Computed values

At the PBE+D3(BJ) level, Ga2TeSe (P-6m2) (at 4 GPa) shows a lattice parameter along the a axis of 3.835 angstrom, a unit-cell edge length c of 15.53 angstrom, a mass density of 5.810 g cm⁻³, an average nearest-neighbor distance of 2.473 angstrom, a shortest Ga–neighbor distance in the first coordination shell of 2.393 angstrom and a distance from gallium to the furthest atom in its first coordination sphere of 2.601 angstrom.
According to r2SCAN+D3(BJ), monoclinic NbTe2 (C2/m) has a lattice parameter along the a axis of 14.67 angstrom, a b of 3.665 angstrom, a unit-cell edge length c of 9.391 angstrom, a mass density of 7.324 g cm⁻³, an average nearest-neighbor distance of 2.741 angstrom and a β angle of the conventional unit cell of 110.3 deg. In the lab, it shows a = 19.39, b = 3.642, c = 9.375 Å (distorted 1T (1T') monoclinic, 300 K, X-ray diffraction, on the paper's own axes) and a density of 7.6 g/cm³.
At the PBE+U level, NaNiSbO4 (No. 74) shows a lattice parameter along the a axis of 6.307 angstrom, a b of 6.326 angstrom and a unit-cell edge length c of 8.956 angstrom.
According to DFT-PBEsol, Pb5SSe2Te2 (No. 160) (+1.2% biaxial strain in the (0001) plane) has a lattice parameter along the a axis of 4.435 angstrom, a unit-cell edge length c of 52.90 angstrom, a mass density of 8.189 g cm⁻³, an average nearest-neighbor distance of 3.074 angstrom, a shortest Se–neighbor distance in the first coordination shell of 3.065 angstrom and a distance from selenium to the furthest atom in its first coordination sphere of 3.081 angstrom.
At the DFT-PBEsol level, ordered Zr0.8Hf0.2O2 (No. 166) (-1% biaxial strain in the (0001) plane) shows a lattice parameter along the a axis of 3.542 angstrom, a unit-cell edge length c of 44.37 angstrom, a mass density of 7.268 g cm⁻³, an average nearest-neighbor distance of 2.178 angstrom, a shortest Hf–neighbor distance in the first coordination shell of 2.174 angstrom and a distance from hafnium to the furthest atom in its first coordination sphere of 2.195 angstrom.
At the DFT-PBE level, GaSc3N4 (Pmm2) (at 8 GPa) shows a lattice parameter along the a axis of 3.562 angstrom, a b of 4.454 angstrom, a unit-cell edge length c of 6.293 angstrom, a mass density of 4.335 g cm⁻³, an average nearest-neighbor distance of 2.050 angstrom and a shortest Sc–neighbor distance in the first coordination shell of 2.043 angstrom.
According to DFT-PBE, VNb2TaO8 (No. 10) (-1.5% biaxial strain in the (100) plane) (remark: doubtful) has a lattice parameter along the a axis of 4.920 angstrom, a b of 2.952 angstrom, a shortest Nb–neighbor distance in the first coordination shell of 1.902 angstrom, a distance from niobium to the furthest atom in its first coordination sphere of 2.195 angstrom and a (100) out-of-plane strain of 1.725 %.
At the DFT-PBEsol level, Sr2FeBiO6 (No. 225) (remark: not the ground state) shows a lattice parameter along the a axis of 8.113 angstrom, a mass density of 6.667 g cm⁻³ and an average nearest-neighbor distance of 2.100 angstrom.
According to DFT-r2SCAN, W3Ge2Si4 (No. 8) has a lattice parameter along the a axis of 12.14 angstrom, a b of 4.598 angstrom, a unit-cell edge length c of 4.581 angstrom, a mass density of 10.69 g cm⁻³, an average nearest-neighbor distance of 2.603 angstrom and a β angle of the conventional unit cell of 100.6 deg.
At the rev-vdW-DF2 level, SnSi4C2Ge3 (No. 160) shows a lattice parameter along the a axis of 3.296 angstrom, a unit-cell edge length c of 55.07 angstrom, a mass density of 4.549 g cm⁻³ and an average nearest-neighbor distance of 2.153 angstrom.
At the DFT-r2SCAN level, HfMo2TiO8 (No. 10) shows a lattice parameter along the a axis of 4.679 angstrom, a b of 3.144 angstrom, a unit-cell edge length c of 9.355 angstrom, a mass density of 6.591 g cm⁻³, an average nearest-neighbor distance of 2.001 angstrom and a β angle of the conventional unit cell of 90.20 deg.
According to DFT-PBEsol, MgPbO2 (No. 38) (-1.5% biaxial strain in the (010) plane) has a lattice parameter along the a axis of 3.028 angstrom, a b of 3.074 angstrom, a unit-cell edge length c of 11.84 angstrom, a mass density of 7.945 g cm⁻³, an average nearest-neighbor distance of 2.135 angstrom and a shortest O–neighbor distance in the first coordination shell of 1.993 angstrom.
At the DFT-PBEsol level, MoFeP (No. 62) (+1.5% uniaxial strain along [001]) shows a lattice parameter along the a axis of 5.829 angstrom, a b of 3.616 angstrom, a unit-cell edge length c of 6.759 angstrom, a mass density of 8.522 g cm⁻³, an average nearest-neighbor distance of 2.277 angstrom and a shortest P–neighbor distance in the first coordination shell of 2.198 angstrom.
According to DFT-PBEsol, DyCeFe2Si2 (No. 99) has a lattice parameter along the a axis of 3.996 angstrom, a unit-cell edge length c of 6.441 angstrom, a mass density of 7.597 g cm⁻³, an average nearest-neighbor distance of 2.489 angstrom, a shortest Si–neighbor distance in the first coordination shell of 2.302 angstrom and a distance from silicon to the furthest atom in its first coordination sphere of 2.318 angstrom.
At the DFT-PBE level, MgSiN2 (No. 156) shows a lattice parameter along the a axis of 3.109 angstrom, a unit-cell edge length c of 5.305 angstrom, a mass density of 3.008 g cm⁻³, an average nearest-neighbor distance of 1.793 angstrom, a shortest Si–neighbor distance in the first coordination shell of 1.646 angstrom and a distance from silicon to the furthest atom in its first coordination sphere of 1.646 angstrom. As measured, MgSiN2 (Pna21) has a density of 3.12 g/cm³ (X-ray density, X-ray powder diffraction).
According to DFT-PBEsol, CsAu3S2 (No. 164) has a lattice parameter along the a axis of 6.111 angstrom, a unit-cell edge length c of 5.293 angstrom, a mass density of 7.642 g cm⁻³ and an average nearest-neighbor distance of 2.551 angstrom. In experiments on it, a = 6.192 Å (single crystal, single-crystal diffraction).